Simulation summary

With PBE+D3(BJ), we obtain for zinc-blende gallium antimonide an atomic volume of 28.8 A^3/atom.

In the lab, MgTi2O5 (Cmcm) at ambient pressure shows a band gap of 3.6 eV (298 K). With DFT-PBEsol, we obtain for pseudobrookite-type magnesium dititanate (external pressure of 5 GPa) a calculated minimum vertical band gap of 2.870 eV.

With DFT-PBEsol, we obtain for Sn3SiO8 in R-3 (-1% isotropic strain within the (0001) plane) an electron effective mass m* of 0.19 m0.

With DFT-PBE, we obtain for Zr3N2 in R-3c (-1% isotropic strain within the (10-10) plane) a N(E) within ~0.2 eV of E_F of 0.407 states/eV per atom.

In the lab, SiO2 (rutile (stishovite), P42/mnm) shows a highest zone-centre phonon of 967 cm⁻¹ (Raman scattering). Calculations on SiO2 in I41/amd with DFT-PBE (remark: without LO-TO splitting) yield a maximum zone-center phonon frequency (no LO-TO splitting) of 900 1/cm.

With DFT-PBE, we obtain for Hf2Si3C5 in R3m an atomic volume of 12.7 A^3/atom.

Calculations on WTi2SnS8 in C2/m (uniaxially strained by -1% along [001]) with MS2 yield a N(E) within ~0.4 eV of E_F of 0.364 states/eV per atom.

Calculations on Zr4GeSb7 in Pm (-0.8% isotropic strain within the (001) plane) with PET-MAD-S 1.6 (machine-learned potential) yield an atomic volume of 23.3 A^3/atom.

Calculations on GaBNP in P-6m2 (-0.5% isotropic strain within the (0001) plane) with PBE+D3(BJ) (remark: without LO-TO splitting) yield a maximum zone-center phonon frequency (no LO-TO splitting) of 984 1/cm.

With DFT-PBE, we obtain for AlIn in R-3m an atomic volume of 22.3 A^3/atom.

Calculations on In3PAsSb in Imm2 with DFT-r2SCAN yield an atomic volume of 29.6 A^3/atom.

With DFT-r2SCAN, we obtain for CrNbAs2Cl2 in P2/m a N(E) within ~0.4 eV of E_F of 0.569 states/eV per atom and a largest on-site spin moment of 2.714 μ_B.

Calculations on Al2AsSb in P3m1 (+1% isotropic strain within the (0001) plane) with DFT-PBEsol yield an atomic volume of 26.4 A^3/atom.

Calculations on FePtNi6 in Pmm2 with DFT-r2SCAN yield a magnetic moment of 0.97 μ_B/atom.

With rev-vdW-DF2, we obtain for WMoTe4 in P-6m2 (-1.5% isotropic strain within the (0001) plane) a unit-cell parameter a of 3.482 Å, a cell parameter along the c axis of 14.20 Å, a D_calc of 8.803 g/cm3, a ⟨d_NN⟩ of 2.725 Å, a minimum first-shell distance around Te of 2.722 Å and a longest center-to-vertex distance in the Te coordination polyhedron of 2.728 Å.

Calculations on CrNbN2 in R-3m with MACE-MPA-0 (machine-learned potential) yield a min. optical phonon freq. at Γ (imag. as negative) of 69.88 1/cm.

Calculations on ZrSi3O8 in P3 (uniaxially strained by -0.8% along [0001]) with DFT-PBE yield an atomic volume of 19.0 A^3/atom.

With DFT-PBE, we obtain for titanium monosilicide in Cmmm (uniaxially strained by -2% along [001]) a N(E) within ~0.2 eV of E_F of 0.588 states/eV per atom and an average Fermi velocity of 4.596 10⁵ m/s.

With optB88-vdW, we obtain for ScSbSe2Te in R3m a B_0 of 36 GPa.

With HSE06@PBE, we obtain for SnGeSi4 in Imm2 (-2.25% isotropic strain within the (001) plane) (remark: doubtful: the step to a band edge, which was taken from another method's bands, may not hold here) a calculated VBM–CBM gap of 0.71 eV.

With PET-OMat-S (machine-learned potential), we obtain for MnCoNi6 in P4/mmm (uniaxially strained by -3% along [110]) an E_strain of 8.695 meV per atom and a uniaxial stress (tension positive) of -8.919 GPa.

Calculations on Mg2CrO4 in I4/mmm (on the lattice of Cd2CrO4) with DFT-PBE yield a N(E) within ~0.2 eV of E_F of 0.297 states/eV per atom, a spin polarization near the Fermi level of 92.80 % and a largest on-site spin moment of 1.562 μ_B.

In the lab, C (diamond, Fd-3m) shows a shear modulus of 536 GPa (isotropic-solid value), a Young's modulus of 1200 GPa (298 K), a Poisson's ratio of 0.069 (CVD diamond) and a microindentation hardness of 98.655 GPa. With DFT (LDA), we obtain for lonsdaleite (carbon) in P63/mmc a shear modulus (VRH average) of 546.2 GPa, a Hill Young's modulus E_H of 1179 GPa, an energy relative to the R-3m phase of 8.39 meV per atom, an isotropic Poisson ratio (VRH) of 0.079 and an estimated Vickers hardness (empirical correlation) of 82.47 GPa.

With DFT (LDA), we obtain for LaAuCoGe2 in I-4m2 a magnetic moment of 0.25 μ_B/atom.